With r²SCAN, we obtain for Nb3Cr8Al (space group R3m, No. 160) a reflectance (450 nm) of 62 %, a reflectance (550 nm) of 64 %, a reflectance (633 nm) of 64 % and a reflectance (650 nm) of 64 %. Calculations on Ca2FeVO6 (space group P21/c, No. 14) with r2SCAN+U yield an elastic constant (C44) of 117 GPa, an elastic constant (C55) of 104 GPa, an elastic constant (C66) of 91.2 GPa, an elastic constant (C15) of 1.1 GPa, an elastic constant (C25) of -2.7 GPa and an elastic constant (C35) of 5.0 GPa. With r2SCAN+rVV10, we obtain for AsP3 (space group Pm, No. 6) an electron effective mass of 0.15 m_e. With r²SCAN, we obtain for RbNaHg4 (space group P6/mmm, No. 191) a field gradient Vzz (Rb) of -0.39 ×10²¹ V/m², a field gradient's asymmetry (Rb) of 0.00, a quadrupole coupling size (Rb) of 1.25 MHz, a highest NQR line (Rb) of 0.623 MHz, a field gradient Vzz (Na) of 0.72 ×10²¹ V/m² and a field gradient's asymmetry (Na) of 0.00. With r2SCAN shifted to the HSE06 gap, we obtain for YGeS3 (space group P21/c) a refractive index at long wavelengths of 2.55, an electronic permittivity of 6.49, a refractive index at 589 nm of 2.71, a birefringence at long wavelengths of 0.028, a birefringence at 589 nm of 0.026 and a Abbe number of 12. With r2SCAN+U, we obtain for Al2CrO5 (space group Cmcm, No. 63) an electron mass (along c) of 5.4 m_e, an electron mass (along a) of 10 m_e and an electron mass (along b) of 25 m_e. With r²SCAN, we obtain for cubic scandium sesquioxide (space group Ia-3, No. 206) a bulk over shear modulus of 2.10, a longitudinal sound speed of 8.80 km/s, a transverse sound speed of 4.75 km/s, a mean sound speed of 5.30 km/s, a Debye temperature of 691 K and a minimum lattice thermal conductivity of 2.0 W/(m K). Measurements on it find a longitudinal speed of sound of 8.8 km/s (at room temperature, by ultrasonic pulse-echo, on a polycrystal) and a transverse speed of sound of 4.801 km/s (polycrystal, 99.8% dense, ultrasonic pulse-echo). Calculations on Sr2PdCu (space group P21/m, No. 11) with r²SCAN yield an elastic constant (C44) of 22.6 GPa, an elastic constant (C55) of 18.4 GPa, an elastic constant (C66) of 24.0 GPa, an elastic constant (C15) of -5.6 GPa, an elastic constant (C25) of 0.3 GPa and an elastic constant (C35) of 1.9 GPa. With r2SCAN+rVV10, we obtain for PoS2 (space group C2/m, No. 12) a hole density of states mass of 0.55 m_e, an effective density of valence states at 300 K of 1e+19 per cm³ and a distance to the next valence band of 0.55 eV. Calculations on BaSr(CO3)2 (space group C2/c, No. 15) with r²SCAN yield an elastic constant (C11) of 78.9 GPa, an elastic constant (C12) of 55.3 GPa, an elastic constant (C13) of 46.1 GPa, an elastic constant (C22) of 101 GPa, an elastic constant (C23) of 28.7 GPa and an elastic constant (C33) of 120 GPa. Calculations on Sr8PdPtAu2 (space group P2/m, No. 10) with r²SCAN yield a nearest neighbours (Sr–Pt) of 3.01 Å, a nearest neighbours (Sr–Pd) of 3.04 Å and a nearest neighbours (Sr–Au) of 3.13 Å. Calculations on Na3PbIn3O8 (space group R-3m, No. 166) with r²SCAN yield a mean Bader basin volume (Na) of 8.4 Å³, a mean Bader basin volume (Pb) of 13.6 Å³, a mean Bader basin volume (In) of 12.1 Å³ and a mean Bader basin volume (O) of 15.8 Å³. With r2SCAN+U+rVV10 shifted to the HSE06 gap, we obtain for Mn2(OH)2BrCl (space group P3m1, No. 156) an onset of direct absorption at 1 per μm of 4.85 eV, a calculated onset above band gap of 0.91 eV, an onset of direct absorption at 10 per μm of 5.60 eV, a direct absorption at 589 nm of 0.00 per μm and an efficiency of an ideal solar cell 0.5 μm thick by direct absorption of 0.0 %. Calculations on the 99Ru Mössbauer spectrum of SrRuAl4 (space group Pmma) with r²SCAN yield an isomer shift against Ru metal (Ru) of -0.21 mm/s, a quadrupole coupling (Ru) of 0.20 mm/s, a field gradient Vzz (Ru) of 2.53 ×10²¹ V/m² and a field gradient's asymmetry (Ru) of 0.23. With r²SCAN, we obtain for Sr2Ag2TeSeF2 (space group P4mm, No. 99) a volume of 21 Å³/atom. Calculations on recoil-free γ-ray resonance absorption by tin-119 in CaIn2SnBr6 (space group R3, No. 146) with r2SCAN+rVV10 yield an isomer shift against CaSnO3 or SnO2 (Sn) of 4.25 mm/s, a quadrupole splitting (Sn) of -0.12 mm/s, a field gradient Vzz (Sn) of 1.44 ×10²¹ V/m² and a field gradient's asymmetry (Sn) of 0.00. With r2SCAN+rVV10 shifted to the HSE06 gap, we obtain for C4H2KN5O6 (space group P21/c, No. 14) a refractive index at 589 nm (along b) of 1.85, a refractive index at 589 nm (at 38° from c) of 2.03 and a refractive index at 589 nm (at 45° from a) of 2.21. Calculations on Sc2Co5ZnB2 (space group P4/mbm) with r²SCAN yield a nearest neighbours (Co–B) of 2.05 Å, a nearest neighbours (Sc–B) of 2.49 Å and a nearest neighbours (Co–Zn) of 2.50 Å. With r²SCAN, we obtain for SrZn(SO4)2 (space group R-3, No. 148) a formation energy of -2.0 eV/atom. With r2SCAN+U, we obtain for Sr2UMoO6 (space group P21/c) an electron density of states mass of 5.6 m_e, an effective density of conduction states at 300 K of 3.3e+20 per cm³, a distance to the next conduction band of its spin of 0.00 eV, a distance to the conduction bottom of the other spin of 0.14 eV, a hole mass of 2.1 m_e and a hole density of states mass of 3.1 m_e. Calculations on Sr3La3MgTe8 (space group R-3m, No. 166) with r2SCAN+rVV10 yield a volume of 37 Å³/atom. Calculations on PbYbBr4 (space group P2/m, No. 10) with r2SCAN+rVV10 yield an electron effective mass of 0.85 m_e. With r2SCAN + spin-orbit coupling, we obtain for C3H3Br2Cu2N3 (space group P63mc, No. 186) a valence spin splitting of 0.00 meV and a conduction spin splitting of 0.00 meV. With r2SCAN+rVV10 shifted to the HSE06 gap, we obtain for Cs3RbMg2Cl8 (space group P-3m1, No. 164) a refractive index at long wavelengths of 1.57, an electronic permittivity of 2.47, a refractive index at 589 nm of 1.59, a birefringence at long wavelengths of 0.023, a birefringence at 589 nm of 0.025 and a Abbe number of 50.